Simulation summary

Calculations on Sm2VO4(PO4) (Pc) with r²SCAN yield a volume of 12.4 Å³ per atom.
Calculations on 2H-LiNbS2 with r²SCAN+D3 yield a volume of 15.5 Å³ per atom. In the lab, LiNbS2 (P63/mmc) shows a volume of 15.49 Å³/atom (diffraction).
Calculations on Ti3In4 (I4/mmm) with r²SCAN yield a volume of 19.9 Å³ per atom.
Calculations on CoPdTe4 (C2/m) with r²SCAN+rVV10 yield a volume of 23.6 Å³ per atom.
Calculations on strontium niobium oxynitride (Ima2) with r²SCAN yield a volume of 13.4 Å³ per atom.
Calculations on osmium dioxide (Pa-3) with r²SCAN yield a volume of 9.7 Å³ per atom. Measurements on OsO2 (P42/mnm) find a volume of 10.75 Å³/atom (diffraction).
With r²SCAN, we obtain for Lu2Si2O7 (Fd-3m) a volume of 9.8 Å³ per atom. Measurements on Lu2Si2O7 (C2/m) find a volume of 12.51 Å³/atom (293 K, diffraction).
Calculations on RuPdAl2 (P4/mmm) with r²SCAN yield a volume of 13.5 Å³ per atom.
Calculations on mercury(II) hydroxide fluoride (R3m) with r²SCAN+rVV10 yield a volume of 13.4 Å³ per atom. In experiments on Hg(OH)F (P212121), the volume is 12.59 Å³/atom (diffraction).
With r²SCAN+rVV10, we obtain for Lu4Nb3VO16 (C2) a volume of 11.7 Å³ per atom.
With r²SCAN+rVV10, we obtain for AgIF4 (I4/mcm) a volume of 16.1 Å³ per atom.
Calculations on Si7As (P-43m) with r²SCAN yield a volume of 20.3 Å³ per atom.